BaSe3 (P-421m), at 1.5 GPa
functional: PET-MAD-S 1.6 (machine-learned potential)
V/N: 27.7 Å3/atom
lab value: BaSe3 (P-421m) at ambient pressure: volume 28.15 Å³/atom (diffraction)

ZnB2O4 (No. 66)
functional: DFT (PBEsol)
V/N: 8.2 Å3/atom

ZnTlF3 (No. 221)
functional: DFT (PBEsol)
V/N: 13.9 Å3/atom

Ga2SeTe2 (No. 9)
functional: MACE-MPA-0 (machine-learned potential)
V/N: 31.1 Å3/atom

ZrO2 (C2/m)
functional: DFT (r2SCAN)
V/N: 14.9 Å3/atom
lab value: ZrO2 (P21/c): volume 11.72 Å³/atom (diffraction)

Ga3AlNAs3 (Pm)
functional: GFN1-xTB (tight binding)
V/N: 20.3 Å3/atom

SnMo3S5Te3 (No. 156)
functional: HSE06+D3(BJ)
V/N: 20.3 Å3/atom

LuWO4 (P2/c)
functional: MACE-MPA-0 (machine-learned potential)
V/N: 12.2 Å3/atom

SrAl (No. 63)
functional: DFT (LDA)
V/N: 31.3 Å3/atom

Mg2HgZnS4 (No. 156), at 2 GPa
functional: DFT (LDA)
V/N: 21.4 Å3/atom

Ba2CuAl2 (R-3m)
functional: OFR2
V/N: 32.0 Å3/atom

CdHg2ZnTe4 (No. 82)
functional: CAM-B3LYP
V/N: 33.8 Å3/atom

rhombohedral Ba2BiTaO6, +1% biaxial strain in the (10-10) plane
functional: DFT (PBEsol)
V/N: 15.6 Å3/atom

IO2F (No. 9), +2% biaxial strain in the (010) plane
functional: PBEsol+D3(BJ)
remark: doubtful: this method may have relaxed the cell to another structure than the given one
V/N: 14.4 Å3/atom

BiSeBr (No. 186), +2.25% biaxial strain in the (0001) plane
functional: HSE06+D3
V/N: 33.1 Å3/atom

W
functional: PET-OMat-S (machine-learned potential)
V/N: 16.2 Å3/atom
lab value: volume 15.85 Å³/atom (298 K, diffraction)

TiInSi (No. 63)
functional: DFT (PBEsol)
V/N: 17.0 Å3/atom

HfMnCoGe (F-43m)
functional: B3PW91
V/N: 13.2 Å3/atom

La2YC3O9F3 (Amm2)
functional: DFT (LDA)
V/N: 11.4 Å3/atom

TiNiB (No. 63)
functional: r2SCAN+rVV10
V/N: 10.3 Å3/atom

Ge3Si3C2 (No. 8)
functional: DFT (r2SCAN)
V/N: 15.5 Å3/atom

La4Zn2O (I4/mmm)
functional: hybrid DFT (HSE06)
V/N: 27.2 Å3/atom

Ba3Ca (No. 25)
functional: hybrid DFT (HSE06)
V/N: 61.0 Å3/atom

MgCN2 (No. 166)
functional: DFT (LDA)
V/N: 10.6 Å3/atom